Simulation summary

Crystal, Symmetry, Case, Functional, Remark, Result, experiment
NiRu11, "Pmm2, #25", -, PBE, -, density of states within about 0.4 eV of the Fermi energy 0.955 states/eV per atom, -
dicalcium ruthenate (Ca2RuO4), "Cmce, #64", "(001) biaxial strain, ε = +2%", PBEsol, -, density of states within about 0.4 eV of the Fermi energy 0.409 states/eV per atom; electron spin polarization in an energy window around EF -10.54 %; highest spin moment of any atom 0.807 μ_B, "unstrained Ca2RuO4 (S-Pbca (insulating)): ordered moment = 1.3 μB (for Ru, neutron powder diffraction)"
ferrous chloride (FeCl2), "C2/m, #12", -, rVV10, not the ground state, density of states within about 0.4 eV of the Fermi energy 0.838 states/eV per atom; highest Gamma-point phonon wavenumber of the calculated cell 266.2 cm⁻¹; highest spin moment of any atom 3.421 μ_B, "FeCl2 (CdCl2 type, R-3m): ordered moment = 4.5 μB (for Fe, extrapolated to 0 K)"
HfMo4N6Zr, "R3, #146", "(0001) biaxial strain, ε = -1.6%", BLYP, -, density of states within about 0.4 eV of the Fermi energy 0.391 states/eV per atom, -
lautite (AsCuS), -, "(010) biaxial strain, ε = +0.5%", PBE, -, density of states within about 0.4 eV of the Fermi energy 0.101 states/eV per atom; ΔE vs. the undeformed cell 0.319 meV atom⁻¹; direction-averaged in-plane stress σip (positive for tension) 0.609 GPa, -
CaMn2Se4, Fd-3m, -, PBEsol, -, density of states within about 0.4 eV of the Fermi energy 0.502 states/eV per atom; electron spin polarization in an energy window around EF 89.21 %; highest spin moment of any atom 3.812 μ_B, -
Nb4P8Pd3, "P-4m2, #115", -, rSCAN, -, density of states within about 0.4 eV of the Fermi energy 0.387 states/eV per atom, -
Ba4GeIn2Mg2Si3, "Fmm2, #42", "ε_[001] = -0.5%, uniaxial", optB88-vdW, -, density of states within about 0.4 eV of the Fermi energy 0.455 states/eV per atom, -
AgInPBr, P2/m, -, LDA, -, density of states within about 0.4 eV of the Fermi energy 0.290 states/eV per atom, -
MoO8Si3, "P-4m2, #115", P = 12 GPa, rSCAN, -, density of states within about 0.4 eV of the Fermi energy 0.179 states/eV per atom; electron spin polarization in an energy window around EF -20.44 %; highest spin moment of any atom 0.462 μ_B, -
Sn3Si3C2Ge4, Pmm2, -1% biaxial strain in the (100) plane, LDA, -, density of states within about 0.4 eV of the Fermi energy 0.128 states/eV per atom, -
L12 NiPt3, "Pm-3m, #221", "(110) biaxial strain, ε = -2.4%", PBE, -, density of states within about 0.4 eV of the Fermi energy 1.416 states/eV per atom; highest spin moment of any atom 0.866 μ_B, -
AsCu6SbSe8, "Amm2, #38", -, optB88-vdW, -, density of states within about 0.4 eV of the Fermi energy 0.494 states/eV per atom, -
MgTi11Si8, P4/m, "+1.6% biaxial strain in the (001) plane, other dimensions held", WC, -, density of states within about 0.4 eV of the Fermi energy 0.767 states/eV per atom, -
CoFe2MnNi8, "P4/mmm, #123", "ε_[001] = -1.5%, uniaxial", PBE, -, "density of states within about 0.4 eV of the Fermi energy 0.873 states/eV per atom; electron spin polarization in an energy window around EF -42.09 %; highest spin moment of any atom 3.090 μ_B; ΔE vs. the undeformed cell 1.408 meV atom⁻¹; σ (uniaxial, tension positive) -2.482 GPa", -
zirconium ruthenium phosphide (ZrRuP), "Pnma, #62", "ε_[001] = +1%, uniaxial", PBE, -, density of states within about 0.4 eV of the Fermi energy 0.567 states/eV per atom, -